cubic K<sub>2</sub>PtBr<sub>6</sub> (Fm-3m), conduction-band electrons by r²SCAN + spin-orbit coupling (remark: The undoped crystal's own electrons and holes change the coefficient by 10 μV/K or more up to 10¹⁸ per cm³ at 900 K, and the second set's often at heavier doping and lower temperature too. Those values hang on the gap, and on giving electrons and holes the same relaxation time. r2SCAN usually makes a gap too narrow. HSE06 gives these bands a gap of 1.94 eV) => Seebeck coefficient at 600 K (doping 1e+18 per cm³) -580 μV/K, Seebeck coefficient at 600 K (doping 1e+19 per cm³) -383 μV/K, Seebeck coefficient at 600 K (doping 1e+20 per cm³) -195 μV/K, Seebeck coefficient at 600 K (doping 1e+21 per cm³) -58 μV/K
Sr<sub>3</sub>SnSe<sub>4</sub> (Pmm2) by r²SCAN+rVV10 => highest mode slope 5.7 cm-1/GPa, highest mode Gruneisen parameter 1.50, least Gruneisen parameter of modes from 50 cm-1 -1.0, bulk modulus 45 GPa
ZnS (P3m1) by r²SCAN (remark: signs depend on the cell's orientation) => piezoelectric stress coefficient (e15) -0.08 C/m², piezoelectric stress coefficient (e22) -0.08 C/m², piezoelectric stress coefficient (e31) -0.08 C/m², piezoelectric stress coefficient (e33) 0.16 C/m²
CdBeTe<sub>2</sub> (Pmc2<sub>1</sub>) by r²SCAN and r²SCAN+rVV10 (remark: signs depend on the cell's orientation) => Pockels coefficient (r33) -3.33 pm/V, Pockels coefficient (r23) 1.93 pm/V, Pockels coefficient (r42) 1.51 pm/V, Pockels coefficient (r51) 1.38 pm/V, Pockels coefficient (r13) 0.94 pm/V
beta-SnF2 (P212121), holes by r²SCAN + spin-orbit coupling => Seebeck coefficient at 600 K (doping 1e+18 per cm³) 640 μV/K, Seebeck coefficient at 600 K (doping 1e+19 per cm³) 442 μV/K, Seebeck coefficient at 600 K (doping 1e+20 per cm³) 250 μV/K, Seebeck coefficient at 600 K (doping 1e+21 per cm³) 92 μV/K
galaxite (MnAl<sub>2</sub>O<sub>4</sub>) by r²SCAN+U => highest phonon frequency 798 cm-1, highest longitudinal phonon frequency at gamma 795 cm-1, mean phonon frequency 439 cm-1, Debye temperature of the mean phonon frequency 841 K, widest phonon gap 0 cm-1, zero point energy 81.6 meV/atom
Y5ScN6 (C2/m) by r²SCAN + spin-orbit coupling (remark: The undoped crystal's own electrons and holes change the coefficient by 10 μV/K or more up to 10¹⁸ per cm³ at 600 K and up to 10¹⁹ at 900 K, and the second set's often at heavier doping and lower temperature too. Those values, of which some even have their sign reversed, hang on the gap, and on giving electrons and holes the same relaxation time. r2SCAN usually makes a gap too narrow. HSE06 gives these bands a gap of 1.05 eV) => undoped Seebeck coefficient (best conducting, 300 K) -457 μV/K, undoped Seebeck coefficient (best conducting, 600 K) -231 μV/K, undoped Seebeck coefficient (best conducting, 900 K) -155 μV/K, undoped Seebeck coefficient (second, 300 K) -454 μV/K, undoped Seebeck coefficient (second, 600 K) -230 μV/K, undoped Seebeck coefficient (second, 900 K) -154 μV/K
rhombohedral NdAlO<sub>3</sub> by r²SCAN => volume 11 Å³ per atom; vs measured: volume 10.69 Å³/atom (diffraction)